Q: What does r2SCAN give for tetragonal AgSbSe₂ (space group P4/mmm, no. 123)?
A: The atomic volume is 23.5 Å³/atom.

Task: estimate the PET-OMAD-S (machine-learned potential) result for tetragonal Al₂LuLaO₆ (space group P4/mmm, no. 123).
Answer: atomic volume 10.4 Å³/atom

Q: What does PBEsol give for a two-dimensional crystal of BiSb₃Se₃Te₃ (+1% in-plane uniaxial strain perpendicular to the shortest lattice vector)?
A: The elastic strain energy is 0.511 meV/atom and the in-plane uniaxial stress (+ tensile, − compressive) is 0.559 N/m.

Q: What does r2SCAN give for antiperovskite MgCCo3 (space group Pm-3m) (no spin) (remark: doubtful: it includes the strain energy of another functional's geometry)?
A: The energy relative to the ferromagnetically initialized state is 29.17 meV per Co atom.

Task: estimate the rSCAN result for trigonal GeV₂C₂Sn (space group P3m1, no. 156).
Answer: electronic DOS in a window of about ±0.2 eV centered on the Fermi energy 0.714 states/eV per atom

Q: What does MACE-MPA-0 (machine-learned potential) give for ilmenite-type ZnSnO3 (space group R-3)?
A: The atomic volume is 11.9 Å³/atom.

Q: What does rev-vdW-DF2 give for monoclinic SiBr₄ (space group P2₁/c, no. 14)?
A: The CBM effective mass is 0.61 m₀.

Q: What does r2SCAN give for orthorhombic PbAg₂GeO₄ (space group Ama2, no. 40)?
A: The calculated lowest direct bandgap is 1.908 eV.

Q: What does r2SCAN+D3(BJ) give for 2H-PbI₂ (-2.25% (0001) biaxial strain)?
A: The elastic strain energy is 4.037 meV/atom and the average in-plane normal stress (+ tensile, − compressive) is -0.687 GPa.

Q: What does GFN1-xTB (tight binding) give for Ga5AlP4As2 (space group Cm)?
A: The atomic volume is 22.6 Å³/atom.

Task: estimate the r2SCAN result for WSiC2 (space group P3m1) (+2.25% biaxial strain in the (0001) plane).
Answer: electronic DOS in a window of about ±0.2 eV centered on the Fermi energy 0.237 states/eV per atom, Fermi velocity averaged over the Fermi surface 4.849 10⁵ m/s, elastic strain energy 16.51 meV/atom and average in-plane normal stress (+ tensile, − compressive) 10.28 GPa

Task: estimate the PBE result for trigonal Ag₃Rb₅ (space group P3m1, no. 156).
Answer: atomic volume 59.5 Å³/atom

Q: What does PBEsol give for ZrNiGe2 (space group Pmc21)?
A: The a is 3.045 angstrom, the length of lattice vector b is 6.794 angstrom, the unit cell dimension c is 6.207 angstrom, the mass per unit volume is 7.634 g/cm³ and the mean nearest-neighbour distance is 2.481 angstrom.

Task: estimate the PBE+SOC result for gray antimony (Sb) (+0.75% [0001] uniaxial strain) (remark: doubtful: the k-mesh, or the interpolation on it, may be too coarse).
Answer: electronic DOS in a window of about ±0.2 eV centered on the Fermi energy 0.064 states/eV per atom

Task: estimate the PBEsol result for SiGe (space group P3m1) (+1% uniaxial strain along [0001]).
Answer: atomic volume 21.6 Å³/atom

Q: What does PBEsol give for cubic TiZrLaKO₆ (space group F4̄3m, no. 216)?
A: The mass per unit volume is 5.354 g/cm³, the mean nearest-neighbour distance is 2.131 angstrom, the a is 8.003 angstrom and the average nearest-neighbor distance at the 6-coordinate Zr site is 2.060 angstrom.

Q: What does AM05 give for cubic PtReSb (space group F4̄3m, no. 216)?
A: The electronic DOS in a window of about ±0.2 eV centered on the Fermi energy is 1.544 states/eV per atom, the Fermi velocity averaged over the Fermi surface is 2.607 10⁵ m/s, the spin polarization near the Fermi level is -9.14 % and the largest single-site spin moment (m_max) is 0.898 Bohr magnetons.

Task: estimate the r2SCAN+D3(BJ) result for rhombohedral NaAsNCl (space group R3m, no. 160) (remark: doubtful: it includes the strain energy of another functional's geometry).
Answer: enthalpy of formation -0.46 eV/atom

Q: What does optB88-vdW give for RuIrNiAl (space group R3m)?
A: The enthalpy of formation is -0.15 eV/atom.

Q: What does PBE give for tetragonal SnHfO₄ (space group I4₁md, no. 109)?
A: The calculated lowest direct bandgap is 2.072 eV.

Q: What does PBEsol give for hcp Sc (space group P6₃/mmc, no. 194)?
A: The electronic DOS in a window of about ±0.2 eV centered on the Fermi energy is 1.944 states/eV per atom and the Fermi velocity averaged over the Fermi surface is 2.355 10⁵ m/s.

Q: What does PBE give for monoclinic SnCa₂TeO₆ (space group C2/m, no. 12) (+1% (001) biaxial strain) (remark: doubtful)?
A: The hole effective mass (harmonic mean over directions) is 1.103 m₀.

Q: What does PBEsol give for trigonal Al₃YB₂N₆ (space group P3m1, no. 156)?
A: The atomic volume is 10.4 Å³/atom.

Q: What does PBEsol give for orthorhombic BiLa₂Sb₃ (space group Aem2, no. 39)?
A: The maximum first-shell La–neighbour separation r_max is 3.509 angstrom.

Q: What does RPBE give for monoclinic AlGaO₃ (space group C2/m, no. 12) (-3% (001) biaxial strain)?
A: The calculated lowest direct bandgap is 4.125 eV.
Experiment gives AlGaO3 (alloy, R-3c) a band gap of 6.45 eV (film, XPS energy-loss onset).

Task: estimate the PET-OMAD-S (machine-learned potential) result for trigonal Ga₂PSb (space group P3m1, no. 156).
Answer: atomic volume 24.1 Å³/atom

Task: estimate the LDA result for MgZnTe2 (space group P3m1).
Answer: lowest Γ-point phonon frequency excluding acoustic modes (imaginary reported as negative) 35.78 cm^-1

Q: What does LDA give for cubic La (space group Im3̄m, no. 229)?
A: The atomic volume is 33.3 Å³/atom.
As measured, La (Fm-3m) has a volume of 37.13 Å³/atom (diffraction).

Task: estimate the PBE result for cubic PtTiSi (space group F4̄3m, no. 216) (-0.5% [001] uniaxial strain).
Answer: lowest Γ-point phonon frequency excluding acoustic modes (imaginary reported as negative) 247.9 cm^-1, average electronic part of the relative permittivity 18.26 and long-wavelength refractive index n_∞ averaged over polarisation directions 4.273

Q: What does PBE+D3(BJ) give for hexagonal BiTeCl (space group P6₃mc, no. 186) (+2% (0001) biaxial strain)?
A: The out-of-plane strain ε_⊥ for the (0001) orientation is -2.467 %.

Task: estimate the MACE-MPA-0 (machine-learned potential) result for orthorhombic NiCo₅Fe₆ (space group Pmmm, no. 47).
Answer: atomic volume 11.7 Å³/atom

Task: estimate the PBE result for tetragonal SnBa₆SiO₁₀ (space group I4̄2m, no. 121).
Answer: CBM effective mass 0.56 m₀